{"formula": "LaH", "sg": "Fm-3m, No. 225", "xc": "r²SCAN+rVV10", "average volume per atom [Å^3/atom]": 18}
{"formula": "CuScS2", "sg": "P3m1", "xc": "HSE06", "calculated lowest direct bandgap [eV]": 2.76, "ρ [g/cc]": 3.89, "decomposition energy (negative if stable) [meV atom⁻¹]": -27, "lab value": "smallest direct gap = 2.3 eV (optical absorption)"}